DFT results

Compound	Symmetry	System	experimental value	Theory	Calculated band gap [eV]
HgF2	P4_2/mnm	-	-	HSE06@PBE	3.20
GaAlO3	R3c	+2.4% uniaxial deformation along [0001]	GaAlO3 (alloy, R-3c): band gap 6.45 eV (film, XPS energy-loss onset)	PBEsol	3.73
Pb2ZrTiO6	R3m	-	-	HSE06	3.81
BSbGaAl2As5	R3m	-	-	r2SCAN	0.00
YAlSe3	R32	-	-	HSE06@PBE	1.98
CsPbSnI5	Fmmm	+1% uniaxial deformation along [010]	-	PBEsol	1.68
IrCo2	P-3m1	(0001) biaxial strain, ε = +1.6%	-	PBEsol	0.00
corundum-type Ti2O3	-	+3% (0001) biaxial strain, out-of-plane dimension fixed	unstrained Ti2O3 (R-3c): band gap 0.1 eV	WC	0.00